DFT results

The point defect Pt$_\text{Li}$ in orthorhombic LiMgVO$_4$ [Cmcm, #63] (1 out of 4) was studied in DFT (PBEsol), where its energy of substitution equals 5.90 eV.
The (001) surface of Ta2MoSi6 [C222] (6.5 Å film) was studied in DFT (PBE), where its WF equals 4.19 eV.
The point defect N$_\text{O}$ (next to 3 Ca and 3 Sr) in trigonal Sr$_2$CaO$_3$ [P-3m1, #164] (biaxially strained by -2.4% in the (0001) plane ({111} in cubic notation), 8.33% replaced by nitrogen) was studied in PBE0, where its theoretical widest band gap in the vicinity of the Fermi level equals 2.848 eV, its theoretical HOMO-LUMO gap equals 0.000 eV, its total spin moment per cell equals 1 μ_B and its highest spin moment of any atom equals 0.602 μ_B.
Within DFT (PBEsol), the (10-10) surface of MnZnSe2 [P-3m1] (9.8 Å film) is found to have a D(E) averaged from about 0.2 eV below to about 0.2 eV above E$_F$ of 0.303 states/eV per atom, a spin polarization near E$_F$ of -5.15 % and a highest spin moment of any atom of 4.059 μ_B.
monoclinic Ag$_4$Pb$_2$SiGeS$_8$ [C2, #5] was studied in r2SCAN meta-GGA (remark: doubtful: it includes the strain energy of another functional's geometry), where its ΔH$_f$ equals -0.34 eV/atom.
Within DFT (PBE), a trigonal CdZnSe$_2$(11-20) slab [P3m1, #156] (d$_{slab}$ = 8.4 Å) is found to have a mean nearest-neighbour distance of 2.489 Å, a distance between the top and bottom atomic planes of the slab of 6.986 Å and a smallest interatomic separation of 2.406 Å.
Within r2SCAN meta-GGA, the point defect Ta$_\text{Hf}$ (site 1 of 2) in monoclinic Hf$_2$Si$_3$C$_5$ [Cm, #8] (1 out of 6) is found to have an a of 5.633 Å, a cell parameter along the b axis of 3.253 Å, a mean dopant–neighbour distance over the 4 closest atoms of 2.053 Å and a relative change in volume per atom of -0.862 %.
the Zn4SSeTe2 (11-20) surface [P3m1] (6.1 Å thick film) was studied in DFT (PBEsol), where its mean nearest-neighbour distance equals 2.415 Å, its distance between the top and bottom atomic planes of the slab equals 4.701 Å and its smallest interatomic separation equals 2.243 Å.
The (110) surface of WGeSi [I4mm] (7.0 Å film) was studied in PET-OMat-S (machine-learned potential), where its specific surface energy equals 1.74 J/m².
The neutral point defect Ga$_\text{Sc}$ in trigonal ScGaN$_2$ [P3m1, #156] (pure-element reservoirs, 36-atom supercell) was studied in MACE-MPA-0 (machine-learned potential), where its E$_{form}$ equals 2.37 eV.
Within MACE-MPA-0 (machine-learned potential), monoclinic Sc$_2$TiSiO$_7$ [Cm, #8] is found to have a G$_{VRH}$ of 58.26 GPa, a polycrystalline Young's modulus (Hill) of 153.2 GPa, a max. Γ phonon freq. (computed cell) of 923.6 cm^-1 and an enthalpy of mixing ΔH$_{mix}$ from the C2/m end members Sc$_2$Si$_2$O$_7$ and Sc$_2$Ti$_2$O$_7$ of 11.66 meV per atom.
The (010) surface of orthorhombic PtSi [Pnma] (5.4 Å film) was studied in DFT-LDA (remark: doubtful: it includes the strain energy of another functional's geometry), where its specific surface energy equals 1.94 J/m².
Within DFT (PBE), tetragonal ZnCdTe$_2$ [P-4m2, #115] is found to have an enthalpy of mixing ΔH$_{mix}$ from the F-43m end members ZnTe and CdTe of 11.10 meV per atom.
hexagonal Zr$_5$GaSn$_3$ [P6$_3$/mcm, #193] was studied in rVV10, where its D(E) averaged from about 0.4 eV below to about 0.4 eV above E$_F$ equals 0.608 states/eV per atom.
A thin (101)-oriented layer of SrNi$_2$As$_2$ (thickness: approx. 8 Å, indexing: ordered cell, substitution: Ge for outermost As) was studied in DFT-LDA, where its theoretical bandgap equals 0.00 eV.
Within r2SCAN meta-GGA, trigonal platinum disulfide [P-3m1, #164] (remark: doubtful: it includes the strain energy of another functional's geometry) is found to have a ΔH$_f$ of -0.43 eV/atom. In the lab, it shows a formation enthalpy of -108.8 kJ/mol, or -0.3759 eV/atom.
Within r2SCAN meta-GGA, a body-centered cubic vanadium(110) slab (d$_{slab}$ = 10.5 Å) is found to have a specific surface energy of 2.64 J/m². Experiment gives V (bcc, Im-3m) a mean surface energy of 2.5 J/m².
Hf substituting for W in tetragonal WSi2 [I4/mmm] (1 in 9) was studied in DFT (PBE), where its D(E) averaged from about 0.4 eV below to about 0.4 eV above E$_F$ equals 0.206 states/eV per atom.
Within DFT (PBEsol), the point defect Ag$_\text{Os}$ in hexagonal close-packed osmium (4.17% Ag doping, +1.5% biaxial strain in the (0001) plane) is found to have an a of 2.771 Å, a unit-cell parameter c of 4.290 Å, a mean dopant–neighbour distance over the 12 closest atoms of 2.760 Å and a relative change in volume per atom of 0.294 %.
a silicon-III(001) slab (13.3 Å thick hydrogen-passivated film) was studied in LAK, where its EA equals 3.92 eV.
Within DFT (PBEsol), P substituting for S (site 2 of 4) in Cs6ZnSnS6 [Cm] (1 in 12) is found to have a total spin moment per cell of 0.999 μ_B and a highest spin moment of any atom of 0.288 μ_B.
Within HSE06@PBE, a zinc blende cadmium telluride(110) slab [F-43m, #216] (d$_{slab}$ = 6.9 Å) is found to have an IP of 5.65 eV. Experiment gives it an ionisation energy of 5.8 eV ((110) face).
Within r2SCAN meta-GGA, YS [Immm] is found to have a theoretical bandgap of 0.00 eV. Experiment gives YS (Fm-3m) a band gap of 0 eV (a metal, no gap).
Ti3NbSi8 [Amm2] was studied in MACE-MPA-0 (machine-learned potential), where its ΔH$_f$ equals -0.54 eV/atom.
Within SCAN, a trigonal Al$_2$NP(11-20) slab [P3m1, #156] (d$_{slab}$ = 8.7 Å) is found to have an EA of 3.80 eV.
Within SevenNet-l3i5 (machine-learned potential), the (11-20) surface of CoNi2Si6 [P-3m1] (7.6 Å film) is found to have a specific surface energy of 1.29 J/m².
Within WC, Ta3Nb3As2P4 [Cm] (remark: doubtful: it includes the strain energy of another functional's geometry) is found to have an enthalpy of mixing ΔH$_{mix}$ from the Cm end members Nb$_3$AsP$_2$ and Ta$_3$AsP$_2$ of -1.709 meV per atom.
Within DFT (PBEsol), CuPt-ordered In$_2$PAs is found to have an a of 4.229 Å and a unit-cell parameter c of 20.78 Å.
Within PET-OMat-S (machine-learned potential), Cd5S3Te2 [I-4m2] is found to have a G$_{VRH}$ of 15.48 GPa, a polycrystalline Young's modulus (Hill) of 41.59 GPa, a C$_{11}$ of 71.04 GPa, a C$_{12}$ of 25.06 GPa, a C$_{13}$ of 38.11 GPa and a C$_{33}$ of 54.28 GPa.
Within PET-OMat-S (machine-learned potential), tetragonal Cs$_2$PbCdBr$_2$Cl$_4$ [P4/mmm, #123] is found to have a bulk modulus B$_0$ of 24 GPa.
Within DFT-LDA, Te substituting for As in Al4P3As [Amm2] (under -1.2% of biaxial strain in the (001) plane, 1 in 4) is found to have an a of 3.838 Å, a cell parameter along the b axis of 7.675 Å, a unit-cell parameter c of 11.16 Å, a mean dopant–neighbour distance over the 4 closest atoms of 2.623 Å and a relative change in volume per atom of 0.636 %.
Within DFT (PBEsol), Pt substituting for Ni in Ni2B [I4/mcm] (1 in 16) is found to have a D(E) averaged from about 0.4 eV below to about 0.4 eV above E$_F$ of 0.639 states/eV per atom.